{"formula": "Bi₅PbHg₂", "sg": "Cm, #8", "xc": "PET-OMat-S (machine-learned potential)", "remark": "doubtful: it relaxed to a cell whose proportions differ from the given one's by over 8%", "average volume per atom [Å³ per atom]": 32.1}
{"formula": "HfScLu₃N₄", "sg": "Cm, #8", "xc": "r2SCAN meta-GGA", "average volume per atom [Å³ per atom]": 14.1}
{"formula": "SrPbH2O2ClBr", "sg": "P3m1", "case": "+1.6% uniaxial strain along [11-20]", "xc": "MS1", "CBM effective mass [m_0]": 0.57}
{"formula": "Al₅NiPt₂Co₂", "sg": "Amm2, #38", "case": "-1.2% uniaxial strain parallel to [010]", "xc": "DFT (PBEsol)", "density of states N(E) averaged over approximately E_F ± 0.2 eV [states/eV per atom]": 0.528, "DOS spin polarization near E_F [%]": -2.33, "energy relative to the unstrained structure [meV atom⁻¹]": 0.877, "tension-positive uniaxial stress [GPa]": -1.900}
{"formula": "SnNb₂Se₆", "sg": "C2/m, #12", "xc": "DFT-LDA", "remark": "doubtful: it includes the strain energy of another functional's geometry", "formation energy from the elements [eV per atom]": -0.64}
{"formula": "ordered In₀.₅Ga₀.₅Te₀.₅S₀.₅", "sg": "R3m, #160", "case": "Cm ordering, 100% unlike pairs", "xc": "rev-vdW-DF2", "formation energy from the elements [eV per atom]": -0.44}
{"formula": "RbPrSe2", "sg": "R-3m", "xc": "r2SCAN meta-GGA", "density of states N(E) averaged over approximately E_F ± 0.2 eV [states/eV per atom]": 0.797, "mean carrier speed at the Fermi energy [10⁵ m/s]": 0.533, "DOS spin polarization near E_F [%]": 100, "max. atomic spin moment m_s [Bohr magnetons]": 1.881}
{"formula": "TiMn₂ZnO₆", "sg": "R3, #146", "case": "+1.5% isotropic strain within the (0001) plane", "xc": "DFT (PBEsol)", "net magnetic moment μ [μB per atom]": 0.20}
{"formula": "BeCd₆S₃Te₄", "sg": "R3m, #160", "xc": "DFT (PBEsol)", "average volume per atom [Å³ per atom]": 28.2}
{"formula": "Na2SiN2", "sg": "C2/m", "xc": "r2SCAN meta-GGA", "average volume per atom [Å³ per atom]": 15.4}
{"formula": "AlNaTe₂", "sg": "P-3m1, #164", "xc": "PBEsol+D3(BJ)", "formation energy from the elements [eV per atom]": -0.66}
{"formula": "Zn₂OS", "sg": "Pmmn, #59", "xc": "CHGNet 0.3.0 (machine-learned potential)", "average volume per atom [Å³ per atom]": 14.1}
{"formula": "C2A", "sg": "Immm, #71", "xc": "r2SCAN meta-GGA", "remark": "doubtful", "hole effective mass (harmonic mean over directions) [m_0]": 1.602}
{"formula": "Ge₃Se₂Te", "sg": "P3m1, #156", "xc": "rev-vdW-DF2", "formation energy from the elements [eV per atom]": -0.20}
{"formula": "IrAg₂Br₆", "sg": "Fm-3m, #225", "xc": "PET-OMat-S (machine-learned potential)", "average volume per atom [Å³ per atom]": 28.0}
{"formula": "Cs2RbVOF5", "sg": "I4mm", "xc": "PET-OMat-S (machine-learned potential)", "shear modulus (VRH average) [GPa]": 14.39, "modulus of elasticity (Hill average) [GPa]": 37.41, "elastic stiffness coefficient c11 [GPa]": 50.63, "elastic stiffness coefficient c12 [GPa]": 27.56, "elastic stiffness coefficient c13 [GPa]": 16.25, "elastic stiffness coefficient c33 [GPa]": 59.12}
{"formula": "TaZrCa₂O₆", "sg": "Fm-3m, #225", "xc": "HSEsol+SOC", "average volume per atom [Å³ per atom]": 13.0}
{"formula": "scandium sesquioxide", "sg": "Pbca, #61", "xc": "HSE06 hybrid DFT", "calculated electronic band gap [eV]": 5.72, "measured": "Sc2O3 (Ia-3): optical gap 5.65 eV (polycrystal, Tauc analysis of the UV absorption edge)"}
{"formula": "tricobalt nitride", "sg": "P6₃22, #182", "case": "-1.6% isotropic strain within the (10-10) plane", "xc": "r2SCAN meta-GGA", "remark": "doubtful", "average volume per atom [Å³ per atom]": 9.4}
{"formula": "HfTa₃O₈", "sg": "I4/mmm, #139", "xc": "SevenNet-l3i5 (machine-learned potential)", "wavenumber of the lowest-lying optical phonon at the Brillouin zone centre (negative if imaginary) [cm⁻¹]": -196.2}
{"formula": "Ni₇CuAg₂Ca₂", "sg": "Pm, #6", "xc": "r²SCAN+rVV10", "density of states N(E) averaged over approximately E_F ± 0.4 eV [states/eV per atom]": 0.955}
{"formula": "C13H10N4Se5", "sg": "C2", "xc": "r²SCAN+D3(BJ)-ATM", "calculated electronic band gap [eV]": 0.87}
{"formula": "Ni₃CoTi₄", "sg": "Cm, #8", "xc": "DFT (PBEsol)", "average volume per atom [Å³ per atom]": 13.1}
{"formula": "HfFe4Pd", "sg": "F-43m", "xc": "LAK", "remark": "doubtful: it includes the strain energy of another functional's geometry", "formation energy from the elements [eV per atom]": -0.07}